First-principles data

Compound; Symmetry; Case; Theory; Remark; Result; experimental value
Ge3 O8 Ti1; P2/m, #10; -; r2SCAN+rVV10; -; heat of formation -2.27 eV/atom; -
Ba1 Bi2 O4; Cmcm, #63; -; MACE-MPA-0 (machine-learned potential); without LO-TO splitting; highest-frequency Γ mode without LO–TO splitting 481 1/cm; -
O1 Sc1 Ti1; P4/nmm, #129; -; LAK; -; average volume per atom 13.7 A^3/atom; -
Bi2 Cu1 O6 Ru1; R3, #146; -; PBEsol; "not the ground state; doubtful: the cell's symmetry or starting geometry may have kept it from a lower structure"; average volume per atom 13.1 A^3/atom; -
TaTiZnGa; I-4m2; -; LDA; -; "mean density of states in a window of roughly ±0.2 eV centred on EF 0.553 states/eV per atom; Fermi-surface average of vF 4.323 10⁵ m/s"; -
LiTiPtAl; F-43m; -; PBE0; -; theoretical band gap Eg 2.36 eV; -
Be1 Ge1 N2; I-42d, #122; -; PBEsol; -; elastic Debye temperature θD 851.7 K; -
AsF4; P1; at 6 GPa; rVV10; -; average volume per atom 11.6 A^3/atom; -
Mg1 Se4 Sn3; Cmmm, #65; -; PET-OMat-S (machine-learned potential); without LO-TO splitting; highest-frequency Γ mode without LO–TO splitting 182 1/cm; -
Al2 B2 In1 N5; Imm2, #44; -3% uniaxial strain parallel to [001]; MACE-MPA-0+D3(BJ) (machine-learned potential); -; average volume per atom 9.1 A^3/atom; -
Ba1 Ca1 O8 Y4; F-43m, #216; -; PBEsol; -; heat of formation -3.38 eV/atom; -
Li3PTe4; P-43m; -; PBEsol; doubtful; "mean electronic dielectric constant ε∞ 3.786; n_avg (long-wavelength limit, mean over directions) 1.946"; -
Ag2 Cs2 Se1 Te1; P4mm, #99; -; vdW-DF; -; heat of formation -0.77 eV/atom; -
Cd1 Sb4 Sn2 Zn1; I-4, #82; -; PET-OMat-S (machine-learned potential); -; "Voigt–Reuss–Hill shear modulus 15.87 GPa; Hill-averaged Young's modulus 41.57 GPa; C11 47.78 GPa; C12 30.08 GPa; C13 30.61 GPa; C33 50.20 GPa"; -
MgCdSSe; Pmm2; +0.8% biaxial strain in the (010) plane; DD-RSH-CAM; -; theoretical band gap Eg 3.14 eV; -
Ca1 Mg1 Sr1 Te3; C2/c, #15; -; PET-OMat-S (machine-learned potential); -; "Voigt–Reuss–Hill shear modulus 21.66 GPa; Hill-averaged Young's modulus 54.41 GPa; VRH Poisson's ratio 0.256; polycrystalline longitudinal elastic wave velocity vl 3.808 km s⁻¹; speed of sound (shear waves, polycrystal) 2.181 km s⁻¹; elastic Debye temperature θD 226.1 K"; -
Cd4 S1 Se1 Te2; P3m1, #156; -; rSCAN; -; electron effective mass 0.10 m₀; -
Al1 As1 Ga2 P4; Amm2, #38; -; r2SCAN; -; average volume per atom 20.9 A^3/atom; -
Al1 Au1 La1 Si2; I4mm, #107; -; HSE06; -; mean density of states in a window of roughly ±0.2 eV centred on EF 0.216 states/eV per atom; -
Al5 As2 Sb3; Imm2, #44; -; PBEsol; -; "polycrystalline longitudinal elastic wave velocity vl 5.031 km s⁻¹; speed of sound (shear waves, polycrystal) 2.823 km s⁻¹; elastic Debye temperature θD 313.8 K"; -
K2HgSe; Fm-3m; -; PBEsol; -; heat of formation -0.75 eV/atom; -
Cd4 Po2 S1 Se1; I-4, #82; -; rSCAN; -; average volume per atom 32.3 A^3/atom; -
KLi2Sb; Amm2; -; SevenNet-0 (machine-learned potential); -; heat of formation -0.52 eV/atom; -
Mg1 O3 Zn2; Cc, #9; -; r2SCAN; -; heat of formation -2.03 eV/atom; -
Ge3 Ir1 Sr1; I4mm, #107; -; PBEsol; -; wavenumber of the lowest-lying optical phonon at the Brillouin zone centre (negative if imaginary) 97.11 1/cm; -
cubic AlN; F-43m, #216; +2% biaxial strain parallel to (001); evGW0@r2SCAN; -; theoretical minimum direct band gap 6.127 eV; AlN (F-43m): smallest direct gap = 5.93 eV (film, spectroscopic ellipsometry)
Nb5 Ti1; Cmmm, #65; under 5 GPa; r2SCAN; -; wavenumber of the lowest-lying optical phonon at the Brillouin zone centre (negative if imaginary) 96.25 1/cm; -
La1 Si1 Zn1; P-6m2, #187; +1% biaxial strain parallel to (0001); r2SCAN+rVV10; -; "mean density of states in a window of roughly ±0.2 eV centred on EF 0.650 states/eV per atom; Fermi-surface average of vF 3.503 10⁵ m/s; ΔE vs. the undeformed cell 2.775 meV atom⁻¹; average of the two in-plane principal stresses (tension taken as positive) 1.906 GPa"; -
As2 Ni3 O8; P-1, #2; -; PBEsol; -; "Voigt–Reuss–Hill shear modulus 40.66 GPa; Hill-averaged Young's modulus 107.1 GPa; largest atomic spin magnetic moment 1.533 μB; VRH Poisson's ratio 0.317; polycrystalline longitudinal elastic wave velocity vl 5.499 km s⁻¹; speed of sound (shear waves, polycrystal) 2.849 km s⁻¹"; -
BeCdZn2S4; Cm; -; HSE06; -; theoretical band gap Eg 3.23 eV; -
SnCGeSi5; Pmm2; +6.75% shear strain between [001] and [010]; HSE06; -; "mean density of states in a window of roughly ±0.2 eV centred on EF 0.055 states/eV per atom; ΔE vs. the undeformed cell 20.58 meV atom⁻¹; shear stress τ 5.109 GPa"; -
C1 W2; Pnnm, #58; -; mBEEF; -; mean density of states in a window of roughly ±0.2 eV centred on EF 0.476 states/eV per atom; -